PBEsol+SOC predicts that Rh_Mg in chalcopyrite magnesium silicon arsenide (1 in every 16 substituted) has a net magnetic moment of the simulation cell (spin only) of 0.990 μB, a largest atomic spin magnetic moment of 0.376 μB and a magnitude of the largest atomic orbital magnetic moment of 0.045 μB.

DFT-PBEsol predicts that neutral V_S (site 1 of 2) in Ge₇S₂SeTe₄ (Cm) (relative to the pure elements, supercell of 42 atoms) has an E_form of 2.12 eV.

HSE12s predicts that Zr_Ta (site 2 of 2) in ordered Ta₀.₂₅Nb₀.₇₅P (Cm) (1 in every 4 substituted) (remark: doubtful: the average over energy may be far from the value at the Fermi level itself, and can even change the other way) has a N(E) within ~0.4 eV of E_F of 0.227 states/eV per atom.

DFT (LDA) gives the (100) surface of BaAuSn3 (I4mm) (10.0 Å film) (remark: doubtful) a N(E) within ~0.2 eV of E_F of 0.299 states/eV per atom.

DFT-HSE06 predicts that SnO2 (Pnma) has a lattice parameter along the a axis of 9.178 Å, a lattice parameter b of 3.177 Å, a c lattice constant of 11.20 Å, a density of 6.130 g/cm3, a mean nearest-neighbour (NN) spacing of 2.057 Å and a separation of the closest pair of atoms of 2.052 Å. As measured, SnO2 (cassiterite, P42/mnm) has a density of 7 g/cm³ (synthetic).

BEEF-vdW gives the (110) surface of Fr₃Bi (Fm3̄m) (13.3 Å thin film) (remark: doubtful) a work function of 2.48 eV.

SCAN+rVV10 predicts that neutral Oᵢ in FrYO₂ (P6₃/mmc) (calculated in a cell of 32 atoms) has a net magnetic moment of the simulation cell (spin only) of 2 μB and a largest atomic spin magnetic moment of 0.881 μB.

DFT-PBEsol predicts that the (101̄0) surface of TiCo₃ (P6₃/mmc) (10.9 Å thin film) has a magnetization M of 0.71 Bohr magnetons per atom.

DFT-HSE06 predicts that BaRuIn3 (R-3m) has a N(E) within ~0.4 eV of E_F of 0.469 states/eV per atom.

DFT-PBEsol gives Bi₃GaO₆ (P2₁/c) (remark: doubtful) a harmonic mean of the directional hole effective masses of 1.504 mₑ.

optB88-vdW predicts that gold at the tellurium position in paratellurite (tellurium(IV) oxide) (1 of 8 replaced) has a calculated largest energy gap near the Fermi level of 1.307 eV and a calculated electronic gap between occupied and empty levels of 0.000 eV. Experiment gives undoped TeO2 (P43212) a band gap of 3.69 eV (powder, 295 K, diffuse reflectance).

PET-OMat-S (machine-learned potential) predicts that the (001) surface of IrSbP (P2₁/c) (5.8 Å thin film) has an E_surf of 1.10 J/m2.

vdW-DF2 gives Ta5Mo4Ni (P4/mmm) a N(E) within ~0.2 eV of E_F of 0.806 states/eV per atom.

HSEsol predicts that the (010) surface of Cd₃O₂S (Cc) (11.3 Å thin film) has an ionisation energy of 6.64 eV.

v2-sregTM predicts that the (100) surface of SrRhCoSi₂ (I4̄m2) (8.0 Å thin film) has a work function of 3.89 eV.

DFT-PBEsol gives the (010) surface of Au₃In₂Bi (Cmcm) (3.8 Å thin film) a work function of 4.00 eV.